Crystal  Space group  System  Theory  Remark  Result  experiment
VNbO4  I-4m2  -  PBEsol  -  magnetization M 0.31 μB/atom  -
ordered Si0.5Ge0.5  P1  As_Ge (site 6 of 6), 1 out of 24  LDA  doubtful: it includes the strain energy of another functional's geometry  substitution energy E_sub 0.44 eV  -
hexagonal Laves phase TaCr2(10-10) slab  -  t_film = 8.4 Å  r2SCAN  doubtful  work function Φ 4.31 eV  -
Pt1 S2 Se2 Sn1  -  isolated sheet  HSEsol  doubtful: it includes the strain energy of another functional's geometry  mixing energy relative to isostructural SnPtS4 and SnPtSe4 sheets 21.73 meV per atom  -
Ca1 I6 Mg2  -  isolated sheet  HSE06  -  CBM depth below vacuum 2.33 eV  -
majindeite (Mg2Mo3O8)  -  V_O⁰ (next to 1 Mg and 2 Mo), 26 atoms/cell  WC  doubtful: the average over energy may be far from the value at the Fermi level itself, and can even change the other way  density of states within about 0.4 eV of the Fermi energy 0.185 states/eV per atom  -
hexagonal GdH3O3(0001) slab  -  t_film = 5.4 Å  PBE  -  CBM depth below vacuum 2.38 eV  -
ordered GaSe0.25S0.75  P3m1  Se_S⁰ (site 1 of 3), 32 atoms/cell  LDA  -  calculated widest band gap in the vicinity of the Fermi level 1.171 eV; calculated E_LUMO − E_HOMO 1.171 eV  -
scheelite calcium tungstate  -  -  r2SCAN  doubtful: it includes the strain energy of another functional's geometry  E_f -2.84 eV atom⁻¹  formation enthalpy = -1645.2 kJ/mol (single crystal, 298 K)
rhombohedral Bi2Se3  R-3m  sheet, 2 layers  HSE06  -  calculated smallest direct gap 0.949 eV  Bi2Se3 (tetradymite-type, 6 quintuple layers, R-3m): optical gap = 0.5 eV (few layers, film, 6 layers, optical absorption)
CaIn2  P63/mmc  Sc substituting for Ca, 1 in 12  PET-OMAD-S (machine-learned potential)  -  substitution energy E_sub 0.64 eV  -
Nb1 S1 Te1  R3m  -  MS2  -  density of states within about 0.2 eV of the Fermi energy 0.930 states/eV per atom; average Fermi velocity 2.283 10⁵ m/s  -
La2 Nb1 O7 Y1  Ama2  -  SevenNet-0 (machine-learned potential)  -  cell volume per atom 14.6 Å3/atom  -
Hf1 Mo1 N2(11-20) slab  P-6m2  t_film = 3.6 Å  PBEsol  -  density of states within about 0.2 eV of the Fermi energy 0.578 states/eV per atom  -
Bi1 Na1 Se2(11-20) slab  R3m  t_film = 9.8 Å  PBE  -  CBM depth below vacuum 3.81 eV  -
rutile germanium dioxide(101) slab  P42/mnm  t_film = 7.3 Å  TPSS  -  calculated smallest direct gap 2.190 eV  bulk GeO2 (rutile, P42/mnm): band gap = 4.68 eV
Nb1 O5 Ta1(100) slab  Pmn21  t_film = 7.7 Å  PBEsol  -  CBM depth below vacuum 4.06 eV  -
NbW2MoS8  P-6m2  -  PBE+D3(BJ)  -  bulk modulus B 64 GPa  -
M'-yttrium tantalate  -  W_Ta, 1 out of 4  PBEsol  -  total spin magnetic moment of the cell 1 μ_B  -
ordered Hf0.6Zr0.4N  C2/m  V_N⁰ (site 1 of 3), vs. pure elements, 30 atoms/cell  PBEsol  doubtful  energy of formation 3.55 eV  -
tantalum pentoxide  Pmmn  -  SevenNet-0 (machine-learned potential)  -  E_f -2.89 eV atom⁻¹  Ta2O5 (phase not stated): formation enthalpy = -2090 kJ/mol (298 K)
chalcopyrite CdSiAs2  I-42d  -  PBE  -  E_f -0.13 eV atom⁻¹  formation enthalpy = -74.5 kJ/mol
Mg6 S1 Se2 Te3  P-62m  -  PBE  -  mass density 4.272 g/cm³; average nearest-neighbor distance 2.791 Å; lattice parameter along the a axis 6.957 Å; cell length c 6.666 Å; average bond length from S to its 6 closest atoms 2.736 Å; average bond length from Se to its 6 closest atoms 2.831 Å  -
TaV4  C2/m  -  PBE  -  lattice parameter along the a axis 12.65 Å; unit-cell parameter b 4.312 Å; cell length c 2.698 Å; mass density 8.762 g/cm³; average nearest-neighbor distance 2.562 Å; β (conventional cell) 97.93 deg  -